DFT results

Crystal, Space group, System, experiment, Theory, Remark, Result
WTaGeSi₃, P4mm, (100) in-plane biaxial strain of +0.8%, -, r2SCAN+SOC, -, calculated band gap 0.00 eV
Al₆Rh₄ReMn, I4/mmm, -, -, PBEsol+SOC, -, magnetic moment 0.25 μB/atom
YLiTl₂I₆, Fm-3m, -, -, LDA, doubtful, electron effective mass 0.35 m_e
Pt3Se6S2, P1, -, -, HSE06, -, volume 19.9 Å³/atom
TiMoS3Se, P3m1, +1.5% uniaxial strain along [11-20], -, rVV10, -, lowest optical phonon at the zone centre (negative if imaginary) 25.77 cm⁻¹
Sc₄S₃O₃, C2, -, -, HSE06, -, electron effective mass 0.63 m_e
Ga2Al2Te3Se3, Cm, -, -, HSE06, -, calculated band gap 1.57 eV
Al₂Na₂SSe₃, C2, -, -, PET-OMAD-S (machine-learned potential), -, formation energy -1.05 eV/atom
PtFe₄Cr, F-43m, -, -, HSE06, -, calculated band gap 0.00 eV
NbMoIr2Al4, P-4m2, -, -, PBEsol, -, bulk modulus 153 GPa
SnSr, Cmcm, -, volume 33.92 Å³/atom (diffraction), r²SCAN, -, volume 34.9 Å³/atom
LiLuC2O6, R-3, +0.8% uniaxial strain along [0001], -, r²SCAN, -, "energy relative to the unstrained cell 0.176 meV/atom; uniaxial stress, positive in tension 0.678 GPa"
CdLiRbSe₂, I-4m2, -, -, PBEsol, -, elastic constant C13 12.73 GPa; elastic constant C33 38.20 GPa; elastic constant C44 8.63 GPa; Poisson's ratio (Hill average) 0.271; longitudinal speed of sound in a polycrystal 3.016 km/s; transverse speed of sound in a polycrystal 1.691 km/s
GaAl₃S₄Te₂, Cm, -, -, r²SCAN, -, mean distance from the Al site to its 4 nearest neighbours 2.388 Å
TaIr5, Cmmm, +1.5% biaxial strain in the (001) plane, -, r²SCAN, -, "density of states within about 0.2 eV of the Fermi level 0.587 states/eV per atom; energy relative to the unstrained cell 12.62 meV/atom; mean in-plane stress, positive in tension 8.754 GPa"
LaYNb2O8, I-4, -, -, PBEsol, doubtful, hole mass (harmonic mean over directions) 1.876 m_e